crystal, symmetry, theory, formation energy [eV/atom], expt.
CuZn₂AlTe₄, "I4̄, tetragonal", r2SCAN meta-GGA, -0.50, -
Cu3ZnGa3, P4mm, r2SCAN meta-GGA, -0.06, -
Cs₃ReO₅, "P2₁2₁2₁, orthorhombic", r²SCAN0, -1.86, -
ZnBeSiO₄, "R3, rhombohedral", r2SCAN meta-GGA, -2.64, -
SrAgAl₃, "I4mm, tetragonal", r2SCAN meta-GGA, -0.30, -
Sc4As3Te, P63/mmc, r2SCAN meta-GGA, -1.58, -
BaWO3F2, Ama2, HSE06 hybrid DFT, -2.92, -
dimagnesium silicate, "Fd3̄m, cubic", r2SCAN meta-GGA, -3.02, formation enthalpy -3.15 eV/atom (298.15 K)
Ta₅CuGe₂, "I4/mcm, tetragonal", r2SCAN meta-GGA, -0.24, -
YGaGe, Cmcm, r2SCAN meta-GGA, -0.68, -
Sc₃Zr₄Tc₁₆Zn, "P3m1, trigonal", r2SCAN meta-GGA, -0.29, -
V₂Mn₃Ge₃, "P6₃/mcm, hexagonal", r2SCAN meta-GGA, -0.30, -
Y₂TiS₅, "Pbam, orthorhombic", rev-vdW-DF2, -1.87, -
NdZn3Sn, I4mm, r2SCAN meta-GGA, -0.46, -
Hg₄ZnAs₂Br₄, "I4̄, tetragonal", r²SCAN+rVV10, -0.46, -
Cs(OF₂)(PF₆), "P1̄, triclinic", r²SCAN+rVV10, -2.24, -
Hg₄ZnBr₁₀, "R3̄m, rhombohedral", r²SCAN+rVV10, -0.60, -
LiNiGe, "P4/nmm, tetragonal", DFT (PBEsol), -0.36, -
TlBi₃Te₂, "P3̄m1, trigonal", r²SCAN+rVV10, -0.16, -
Cu2MgTiO4, C2/m, r²SCAN+U, -2.23, -
MgAl2SnS5, P-3m1, r²SCAN+rVV10, -1.15, -
Zr₂O₃S, "Pcca, orthorhombic", r2SCAN meta-GGA, -3.23, -
Li₃GaH, "Pm3̄m, cubic", r2SCAN meta-GGA, -0.24, -
Li₂Ni₁₉Si₆O₃₂, "C2/m, monoclinic", r2SCAN meta-GGA, -1.78, -
CoAs, Pnma, r2SCAN meta-GGA, -0.19, formation enthalpy -56.9 kJ/mol
TlCuHfS₃, "Pnma, orthorhombic", r2SCAN meta-GGA, -1.17, -
TiVO₄, "Aem2, orthorhombic", r2SCAN meta-GGA, -2.90, -
Ca₅Ni₂In, "I4/mcm, tetragonal", r2SCAN meta-GGA, -0.22, -
GaSO3Cl2F, P1, r²SCAN+rVV10, -1.54, -
CuScS₂, "Pnma, orthorhombic", r²SCANh, -1.53, -
LiY₆Al₃Se₁₄, "P3, trigonal", r²SCAN+rVV10, -1.77, -
Mg5SiO4, R-3m, r2SCAN meta-GGA, -2.31, -